Simulation summary

## ZrCuSiAs [P4/nmm], Nb substituting for Zr, 1 in 8
DFT (PBEsol) results
ΔE_sub: 1.24 eV

## tetragonal ordered Cs0.25K0.75 [P4/mmm, No. 123]
DFT-LDA results
DOS near EF (about ±0.2 eV): 0.818 states/eV per atom

## rhombohedral ordered In0.5Ga0.5P(11-20) [R-3m, No. 166], 7.5 Å thin film
DFT (PBEsol) results
surface energy γ: 0.64 J/m^2

## tetragonal TiNbO4 [I-4m2, No. 119]
CHGNet 0.3.0 (machine-learned potential) results
volume per atom: 12.6 Å³ per atom

## orthorhombic MoW2O9 [Cmmm, No. 65]
DFT (PBE) results
E_f: -2.04 eV per atom

## monoclinic ordered NbAs0.25P0.75 [C2, No. 5]
DFT (PBE) results
unit-cell parameter a: 4.776 angstrom
b-axis lattice constant: 11.50 angstrom
c-axis length: 4.775 angstrom
β (conventional cell): 90.43 deg

## 4H-PbI2 [P63mc]
PBE+D3(BJ) results
calculated largest energy gap near the Fermi level: 2.197 eV
calculated occupied-unoccupied gap: 2.197 eV
measured: PbI2 (P63mc): band gap = 2.49 eV (nanostructure, 27 nm, 4 K, band-edge exciton photoluminescence peak wavelength)

## rhombohedral LiNbS3 [R-3, No. 148], Zn replacing Li, 1 out of 6
PW91 results
calculated largest energy gap near the Fermi level: 0.567 eV
calculated occupied-unoccupied gap: 0.000 eV

## monoclinic TaNb2P3 [C2, No. 5]
PET-OMAD-S+D3(BJ) (machine-learned potential) results
modulus of rigidity (Hill average): 106.2 GPa
VRH-averaged elastic modulus E: 270.8 GPa
VRH Poisson's ratio: 0.275

## tetragonal CuMnSb [I-4m2, No. 119]
DFT-LDA results
DOS near EF (about ±0.4 eV): 0.358 states/eV per atom
maximum atom-resolved spin moment: 4.222 Bohr magnetons
measured: CuMnSb (cubic, F-43m): ordered moment = 3.9 μB (for Mn, 4.2 K)

## SnSiO4 [F222]
r2SCAN meta-GGA results
remark: doubtful: it includes the strain energy of another functional's geometry
E_f: -2.22 eV per atom

## KO3Cl phase II(11-20) [R3m, No. 160], 11.4 Å thin film
r2SCAN+D3(BJ) results
calculated band gap: 5.73 eV
measured: bulk KO3Cl (P21/m): band gap = 8.0 eV (reflection and photoemission yield spectra)

## monoclinic AlNbTe4 [P2/m, No. 10]
PBE+D3(BJ) results
volume per atom: 26.5 Å³ per atom

## cubic Cu3Ni(1 1 1) [Pm-3m, No. 221], 4.1 Å thin film
r2SCAN+rVV10 results
work function φ: 4.99 eV

## orthorhombic HfMoP2(0 1 0) [Imm2, No. 44], 5.1 Å thin film
DFT (PBE) results
surface energy γ: 2.29 J/m^2

## TaN (tantalum nitride), (11-20) surface slab, around 10 Å in thickness
SCAN results
work function φ: 4.62 eV